With HSE06, we obtain for GaCuSeS (space group Cc) a calculated least direct gap of 1.74 eV and a calculated band gap with spin-orbit coupling of 1.74 eV. As measured, GaCuSeS (I-42d) has an optical gap of 1.92 eV (absorption) and a band gap of 2.08 eV (experimental value quoted from Samanta).

Calculations on AgAuF₄ (silver tetrafluoroaurate) (space group Immm) with HSE06 yield a calculated least direct gap of 3.60 eV, a calculated band gap with spin-orbit coupling of 3.40 eV and a calculated least direct gap with spin-orbit coupling of 3.60 eV.

Calculations on SrSiN₂ (space group C2/c) with HSE06 yield a calculated least direct gap of 3.62 eV and a calculated band gap with spin-orbit coupling of 3.62 eV. In experiments on SrSiN2 (P21/c), the optical gap is 4.2 eV (roughly, at an unstated temperature).

Calculations on IrLi₂NaCl₆ (space group R3) with HSE06 yield a calculated least direct gap of 3.68 eV, a calculated band gap with spin-orbit coupling of 3.56 eV and a calculated least direct gap with spin-orbit coupling of 3.56 eV.

With HSE06, we obtain for NpRhLi₂O₆ (space group P2₁/c) a calculated least direct gap of 1.22 eV.

With r2SCAN, we obtain for ScSi₄B₁₈C (space group C2/m) a calculated least direct gap of 1.20 eV.

Calculations on Co₂O₃ (cobalt sesquioxide) (space group R3̄) with r²SCAN+U yield a calculated least direct gap of 1.99 eV.

Calculations on thiourea (CH4N2S) (space group Pnma) with r²SCAN+rVV10 yield a calculated least direct gap of 3.67 eV.

With HSE06, we obtain for BeP (space group C2/m) a calculated least direct gap of 2.25 eV and a calculated band gap with spin-orbit coupling of 0.73 eV.

With HSE06, we obtain for FeP₄O₁₂ (space group C2/c) a calculated least direct gap of 0.34 eV.

With HSE06, we obtain for PdSe₂Cl₆ (space group C2/c) a calculated least direct gap of 2.79 eV and a calculated band gap with spin-orbit coupling of 2.57 eV.

Calculations on AlMoO₉P₂ (space group P4/ncc) with HSE06 yield a calculated least direct gap of 3.49 eV.

With r²SCAN+rVV10, we obtain for Ag₂TmHoTe₄ (space group Cmm2) (remark: 4f levels left out) a calculated least direct gap of 1.08 eV, a calculated band gap with spin-orbit coupling of 0.98 eV and a calculated least direct gap with spin-orbit coupling of 1.01 eV.

Calculations on Am2(CN2)Cl2 (space group C2/m) with HSE06 yield a calculated least direct gap of 2.02 eV.

Calculations on K3CoH6 (space group Pnma) with HSE06 yield a calculated least direct gap of 4.27 eV and a calculated band gap with spin-orbit coupling of 4.23 eV.

Calculations on GaCdSbSe (space group R3m) with GW (G0W0@r²SCAN) yield a calculated least direct gap of 1.05 eV, a quasiparticle weight at valence top of 0.77, a quasiparticle weight at conduction bottom of 0.79, a calculated band gap with spin-orbit coupling of 0.84 eV and a calculated least direct gap with spin-orbit coupling of 0.84 eV.